Computed values

r2SCAN meta-GGA run on Zn3Cd3S4Te2 (Cm, #8), neutral Zn antisite on the Cd site (Zn_Cd) (site 3 of 3), 36-atom host supercell, chemical potentials taken from the elemental phases finished: formation energy = -0.1 eV
HSE06 hybrid DFT run on AlIn3Sb4 (I-42m, #121), Hg at the In position (Hg_In) (site 2 of 2), 1/12 substitution finished: computed widest gap near the Fermi level = 0.612 eV, computed gap between filled and empty levels = 0.000 eV
HSE06 hybrid DFT run on RuCrNb2N2 (P4mm, #99) (remark: doubtful: it includes the strain energy of another functional's geometry) finished: formation energy = -0.6 eV/atom
r2SCAN meta-GGA run on Mo3WZr2 (R-3m, #166), neutral W antisite on the Zr site (W_Zr), calculated in a cell of 24 atoms finished: mean outward shift of the defect site's first shell of neighbours = -0.022 Å, largest shift of a host atom = 0.034 Å
HSE06 hybrid DFT run on sodium azide (R-3m, #166) (remark: doubtful) finished: formation energy = 0.0 eV/atom [measured: formation enthalpy 21.71 kJ/mol (298 K)]
DFT (PBEsol) run on ZnCa2NAs (P2_1/m, #11) (remark: doubtful) finished: static dielectric constant = 20
r2SCAN+D4 run on Sb6SSe3Te5 (Cm, #8), 2D form, layer count 2 (remark: doubtful) finished: ionization potential = 5.0 eV
r2SCAN meta-GGA run on Bi2Ti2Sr2OF2 (I4/mmm, #139) finished: lattice constant a = 4.107 Å, lattice constant c = 21.66 Å, density = 6.753 g/cm³, mean distance to the nearest neighbour = 2.443 Å, shortest distance between two atoms = 2.053 Å [measured: a = 4.118 Å]
DFT (PBEsol) run on orthorhombic SnPd2, Bi at the Sn position (Bi_Sn), 1/8 substitution finished: substitution energy = 1.2 eV
r2SCAN+rVV10 run on Ta4Mo (R-3m) finished: density of states within about 0.2 eV of the Fermi level = 1.038 states/eV per atom
r2SCAN meta-GGA run on BiAcCs2Te4 (P2/m, #10) finished: volume = 44 Å³/atom
HSE06 hybrid DFT run on Pt2YMg, (110) slab, thickness of about 7 Å, with substitution of the outermost Mg by Cd finished: work function = 3.9 eV